DFT results

r²SCAN gives UHf4N5 in #87 an average volume per atom of 12.2 Å³/atom. HSEsol gives Rb2AcBr5 in #62 an average volume per atom of 35.6 Å³/atom. r²SCAN gives Os13Be5Ga2 in #187 (no spin) an average volume per atom of 12.8 Å³/atom. r²SCAN predicts that KLa2Pt3As3 in #187 has an average volume per atom of 23.9 Å³/atom. r²SCAN predicts that NbMo3 in #71 has an average volume per atom of 16.2 Å³/atom. When TlTe (P42/nmc) is measured, the volume is 31.97 Å³/atom (diffraction). r²SCAN predicts that thallium monotelluride in #140 has an average volume per atom of 34.4 Å³/atom. r²SCAN gives YMn4B in P6/mmm an average volume per atom of 14.6 Å³/atom. r2SCAN+rVV10 predicts that BNI in Aem2 has an average volume per atom of 20.1 Å³/atom. r2SCAN+U gives Li3NiFe5F18 in #150 an average volume per atom of 11.2 Å³/atom. r2SCAN+D4 gives I3Cl in #2 an average volume per atom of 39.7 Å³/atom. r²SCAN predicts that CoZr2S4 in Cm has an average volume per atom of 19.4 Å³/atom. r²SCAN gives Ba3Ga2O5Cl2 in #139 an average volume per atom of 17.1 Å³/atom. r2SCAN+D4 gives arsenic trichloride in #19 an average volume per atom of 28.3 Å³/atom. r²SCAN gives KRuO3 in #221 an average volume per atom of 11.7 Å³/atom. r²SCAN predicts that MgRh2B2 in #70 has an average volume per atom of 13.4 Å³/atom. r²SCAN gives LaNiGa2 in #65 an average volume per atom of 19.7 Å³/atom. r²SCAN predicts that LuAlF6 in Cmmm has an average volume per atom of 13.7 Å³/atom. r2SCAN+D4 predicts that (C4H4N2)(CNBr)2 in C2/m has an average volume per atom of 14.6 Å³/atom. r2SCAN+U predicts that MnTcCl6 in #149 has an average volume per atom of 26.1 Å³/atom. r²SCAN gives Cs4P2O7 in Cm an average volume per atom of 20.4 Å³/atom. r2SCAN+rVV10 gives Sb2O2S in #9 an average volume per atom of 22.9 Å³/atom. GGA-PBE predicts that Li3Y3FeGe2 in #189 has an average volume per atom of 20.6 Å³/atom. r2SCAN+U predicts that CrSiO4 in I41md has an average volume per atom of 8.6 Å³/atom. HSE predicts that Li2Sr2O3 in #199 has an average volume per atom of 15.7 Å³/atom. r²SCAN predicts that Mo2Mn4ZnAl in #166 has an average volume per atom of 14.5 Å³/atom. When NaLiTe (Pnma) is measured, the volume is 25.07 Å³/atom (diffraction). GGA-PBE predicts that NaLiTe in P-62m has an average volume per atom of 24.9 Å³/atom. r²SCAN predicts that LiFeNi2Sb2 in #122 has an average volume per atom of 16.4 Å³/atom. r²SCAN gives Fe8Ga2C in Cmmm an average volume per atom of 11.6 Å³/atom. GGA-PBE predicts that Li7CuGa2 in #74 has an average volume per atom of 15.8 Å³/atom. GGA-PBE gives Gd3CrS6 in #12 an average volume per atom of 21.5 Å³/atom. GGA-PBE predicts that YAuAl3 in #107 has an average volume per atom of 19.7 Å³/atom. r²SCAN predicts that YNi5Si3 in #63 has an average volume per atom of 13.4 Å³/atom.